* FeGeSi in Ima2, spins alternating (110) planes: LDA net magnetic moment 0.00 μB per atom
* LuEuWC$_{2}$ in Pnma: PBE+U net magnetic moment 0.00 μB per atom
* ZrSi$_{2}$O$_{6}$ in C2, uniaxially strained by +2% along [100], zero transverse strain: PET-OMAD-S (machine-learned potential) energy relative to the unstrained cell 1.551 meV/atom, uniaxial stress, positive in tension 1.794 GPa
* cinnabar (HgS) in P3221, -2% biaxial strain in the (0001) plane: revPBE+D3(BJ) volume 22.3 Å³ per atom [measured: unstrained HgS (P3221): volume = 23.55 Å³/atom (diffraction)]
* zircon-type ZrSiO$_{4}$, +0.5% isotropic strain within the (100) plane: HSE06@PBE calculated band gap 6.79 eV [measured: unstrained ZrSiO4 (body-centred tetragonal, I41/amd): band gap = 6.5 eV (approximate experimental value)]
* HfTi$_{3}$Ge$_{4}$Si$_{4}$ in C2: GGA-PBEsol volume 15.1 Å³ per atom
* CdHgZnSe3 in P3m1: PET-OMat-S (machine-learned potential) formation energy -0.48 eV per atom
* IrPtSi$_{2}$ in Pmn2$_{1}$: GGA-PBE formation energy -0.73 eV per atom